{"formula": "(001)-oriented B1 lutetium monosulfide surface", "case": "15.9 Å film", "xc": "DFT-PBE", "remark": "doubtful: it includes the strain energy of another functional's geometry", "E_surf [J m⁻²]": 0.46}
{"formula": "In3PAs2", "sg": "Imm2", "xc": "DFT (LDA)", "formation energy per atom [eV atom⁻¹]": -0.22}
{"formula": "CoNiPtSi6", "sg": "Imm2", "xc": "DFT-r2SCAN", "remark": "doubtful: it includes the strain energy of another functional's geometry", "alloy formation enthalpy from the Immm parent compounds CoNi2Si6 and CoPt2Si6 [meV atom⁻¹]": 13.53}
{"formula": "Sc5Al2N7", "sg": "C2/m", "case": "neutral Sc vacancy (site 2 of 3), 42-atom cell, from the pure elements", "xc": "MACE-MPA-0 (machine-learned potential)", "defect formation energy [eV]": 7.18}
{"formula": "(11-20)-oriented wurtzite aluminium arsenide surface", "case": "10.0 Å film", "xc": "DFT-r2SCAN", "remark": "doubtful: it includes the strain energy of another functional's geometry", "E_surf [J m⁻²]": 0.79}
{"formula": "(001)-oriented PtSn4 surface", "sg": "Ccce", "case": "9.8 Å film", "xc": "DFT-PBE", "E_surf [J m⁻²]": 0.59}
{"formula": "CdSb", "sg": "Pbca", "case": "(001) surface, 8.5 Å film", "xc": "DFT-r2SCAN", "average distance from each atom to its closest neighbor [Å]": 2.806, "geometric slab thickness excluding atomic radii [Å]": 6.428, "shortest nearest-neighbor distance [Å]": 2.778}
{"formula": "(11-20)-oriented PbCdSSe surface", "sg": "R3m", "case": "8.3 Å film", "xc": "PET-OMAD-S (machine-learned potential)", "E_surf [J m⁻²]": 0.36}
{"formula": "(11-20)-oriented Ga2Al2Sb3As surface", "sg": "R3m", "case": "6.5 Å film", "xc": "DFT-PBE", "average distance from each atom to its closest neighbor [Å]": 2.606, "geometric slab thickness excluding atomic radii [Å]": 4.956, "shortest nearest-neighbor distance [Å]": 2.448}
{"formula": "Hf3TiO8", "sg": "I-42m", "xc": "DFT-PBE", "direction-averaged optical dielectric constant": 5.364, "static refractive index n(0) averaged over directions": 2.316, "optical birefringence (extraordinary minus ordinary)": -0.148}
{"formula": "PbTiSb2", "sg": "R3m", "case": "neutral Pb vacancy, 28-atom cell", "xc": "DFT-PBE", "average displacement of first-nearest-neighbor atoms away from the defect site [Å]": -0.395, "displacement d_max of the most displaced host atom [Å]": 0.692}
{"formula": "tetragonal barium tungsten oxide", "xc": "DFT-r2SCAN", "V/N [Å³ per atom]": 16.8}
{"formula": "TiTaO4", "sg": "Cmmm", "case": "under -1% of biaxial strain in the (100) plane ({110} on the underlying tetragonal axes)", "xc": "DFT-PBEsol", "cell parameter a [Å]": 6.642, "lattice parameter b [Å]": 6.680, "cell parameter along the c axis [Å]": 2.954}
{"formula": "SnGeS2Se2", "sg": "Cm", "case": "two-dimensional crystal, 1 layer", "xc": "DFT (LDA)", "CBM depth below vacuum [eV]": 5.89}
{"formula": "(100)-oriented Cs2ZrPAs surface", "sg": "Immm", "case": "7.8 Å film", "xc": "DFT-PBE", "E_vac − E_F [eV]": 2.85}
{"formula": "caesium iodide", "sg": "Fm-3m", "xc": "DFT (LDA)", "G_VRH [GPa]": 5.17, "Hill-averaged Young's modulus [GPa]": 13.81, "elastic modulus C11 [GPa]": 36.77, "elastic modulus C12 [GPa]": 2.76, "elastic modulus C44 [GPa]": 1.63, "ν_VRH": 0.337, "measured": "CsI (Pm-3m): shear modulus 7.2 GPa; CsI (cubic, Pm-3m): Young's modulus 18 GPa (293 K, polycrystal average from single-crystal data), Poisson's ratio 0.27 (polycrystal, 293 K)"}
{"formula": "W3MoSSe7", "sg": "P3m1", "case": "substitutional Bi on the W site (site 3 of 3), 1 in 9", "xc": "DFT (LDA)", "remark": "doubtful", "net spin magnetisation per cell [μB]": 0.003, "largest single-site spin moment (m_max) [μB]": 0.000}
{"formula": "MnFeTe2", "sg": "P-4m2", "case": "two-dimensional crystal, 1 layer", "xc": "rev-vdW-DF2", "E_vac − E_F [eV]": 4.59}
{"formula": "HfSiC2", "sg": "P63mc", "case": "neutral H interstitial defect, under +0.8% of biaxial strain in the (0001) plane (on the ordered crystal's own axes), 32-atom cell", "xc": "DFT-r2SCAN", "remark": "doubtful", "net spin magnetisation per cell [μB]": 0.375, "largest single-site spin moment (m_max) [μB]": 0.011}
{"formula": "ScNbO4", "sg": "Pmc21", "case": "neutral Sc vacancy, 24-atom cell", "xc": "DFT-PBE", "average displacement of first-nearest-neighbor atoms away from the defect site [Å]": 0.061, "displacement d_max of the most displaced host atom [Å]": 0.164}
{"formula": "In8Se4Te3S", "case": "two-dimensional crystal", "xc": "DFT-PBE", "remark": "doubtful: the cell and its end members may not have kept one structure", "mixing energy relative to isostructural In2SeS and In2SeTe sheets [meV atom⁻¹]": -1.414}
{"formula": "disilicon dinitride oxide", "sg": "Cmc21", "case": "substitutional C on the N site, 1 in 12", "xc": "DFT-PBEsol", "energy of substitution [eV]": 3.97}
{"formula": "cubic SrF2", "sg": "Fm-3m", "case": "(111) surface, 6.8 Å film", "xc": "PBEsol+D3(BJ)", "ionization potential [eV]": 7.68, "measured": "SrF2 (Fm-3m): ionisation energy 10.96 eV (printed as work function, counted from valence band top)"}
{"formula": "WMoSe2Te2", "sg": "Pm", "case": "substitutional I on the Se site (site 1 of 4), 12.5% I", "xc": "rev-vdW-DF2", "cell parameter a [Å]": 6.098, "lattice parameter b [Å]": 3.430, "cell parameter along the c axis [Å]": 13.92, "mean dopant–neighbour distance over the 3 closest atoms [Å]": 2.824, "per-atom volume change ΔV/V_0 [%]": 3.604}
{"formula": "cadmium germanium diarsenide", "sg": "Amm2", "xc": "PBE+D3(BJ)", "remark": "doubtful: the average over energy may be far from the value at the Fermi level itself, and can even change the other way", "density of states within about 0.4 eV of the Fermi energy [states/eV per atom]": 0.289}
{"formula": "LaYO3", "sg": "R32", "case": "neutral O vacancy (site 1 of 2), 40-atom cell, from the pure elements", "xc": "AM05", "remark": "doubtful: it includes the strain energy of another functional's geometry", "defect formation energy [eV]": 6.72}
{"formula": "TaNb3C3", "sg": "R3m", "case": "under +1.5% of biaxial strain in the (0001) plane (on the ordered crystal's own axes)", "xc": "r2SCAN+SOC", "density of states within about 0.4 eV of the Fermi energy [states/eV per atom]": 0.355}
{"formula": "δ-molybdenum mononitride", "sg": "P63mc", "case": "substitutional F on the N site (site 2 of 2), 1 in 16", "xc": "DFT-PBEsol", "cell parameter a [Å]": 5.687, "cell parameter along the c axis [Å]": 5.679, "mean dopant–neighbour distance over the 6 closest atoms [Å]": 2.344, "per-atom volume change ΔV/V_0 [%]": 1.372}
{"formula": "Bi2Al4O9", "sg": "Pbam", "case": "neutral Al vacancy (4-fold site), 30-atom cell", "xc": "DFT-PBEsol", "average displacement of first-nearest-neighbor atoms away from the defect site [Å]": 0.196, "displacement d_max of the most displaced host atom [Å]": 1.008}
{"formula": "PtNi2", "sg": "P-3m1", "xc": "DFT-PBE", "density of states within about 0.2 eV of the Fermi energy [states/eV per atom]": 1.547, "mean Fermi velocity ⟨v_F⟩ [10⁵ m/s]": 2.907, "spin polarization ratio near the Fermi energy [%]": -76.22, "largest single-site spin moment (m_max) [μB]": 0.753}
{"formula": "rocksalt strontium monotelluride", "sg": "Fm-3m", "case": "substitutional As on the Te site, 1 in 16", "xc": "B3LYP", "calculated maximum bandgap in the neighbourhood of the Fermi energy [eV]": 1.860, "calculated HOMO-LUMO energy gap ΔE_HL [eV]": 0.802, "net spin magnetisation per cell [μB]": 1, "largest single-site spin moment (m_max) [μB]": 0.269, "measured": "undoped SrTe (Fm-3m): smallest direct gap 3.6 eV (optical spectroscopy)"}
{"formula": "TaNb2V3N6", "sg": "P-6", "xc": "DFT-PBEsol", "density of states within about 0.4 eV of the Fermi energy [states/eV per atom]": 0.236, "alloy formation enthalpy from the P-6 parent compounds TaVN2 and NbVN2 [meV atom⁻¹]": 3.673}